PBEsol gives ordered K0.5Li0.5HS (P-4m2) (remark: doubtful) a hole conductivity effective mass (directional harmonic mean) of 1.126 m₀.
LDA predicts that magnesium monosulfide (P63mc) (initial space group P63mc) has a volume per atom of 22 Å³/atom. In experiments on MgS (Fm-3m), the volume is 17.61 Å³/atom (diffraction).
HSE06@PBE gives monoclinic caustic soda (under biaxial strain of +1.5% in the (010) plane) a theoretical energy band gap of 4.7 eV.
PBEsol predicts that monoclinic disodium carbonate (+3% biaxial strain parallel to (001), zero out-of-plane strain) (remark: doubtful) has a hole conductivity effective mass (directional harmonic mean) of 3.267 m₀.
PBEsol predicts that SrCaTiSnO6 (Pmmm) (at p = 2.5 GPa) has a cell length a of 3.947 Å, a unit cell dimension b of 5.555 Å, a cell parameter along the c axis of 5.570 Å, a ρ_calc of 5.306 g cm⁻³, an average nearest-neighbor distance of 2.108 Å and a distance from strontium to the closest atom in its first coordination shell of 2.778 Å.
PET-OMat-S (machine-learned potential) predicts that ordered AlAs0.5P0.5 (P3m1) has a C44 of 36.39 GPa, a ν_H of 0.257, an estimated Vickers hardness (empirical correlation) of 6.538 GPa, a longitudinal wave velocity of the polycrystalline aggregate of 6.651 km s⁻¹, a polycrystalline transverse sound velocity of 3.803 km s⁻¹ and a Debye temperature from elastic constants of 447.8 K.
PBEsol predicts that carborundum (P3m1) (under biaxial strain of -1.2% in the (10-10) plane) has a cell parameter along the c axis of 12.44 Å, a ρ_calc of 3.287 g cm⁻³, an average nearest-neighbor distance of 1.871 Å, a distance from carbon to the closest atom in its first coordination shell of 1.870 Å, a longest C–neighbour distance in the first coordination sphere of 1.881 Å and an ε_⊥ (normal to the (10-10) plane) of 0.435 %. Experimentally, unstrained SiC (6H, P63mc) has a density of 3.211 g/cm³ (293 K).
PBE predicts that ordered AuAlSe1.5Te0.5 (C2) has a volume per atom of 27 Å³/atom.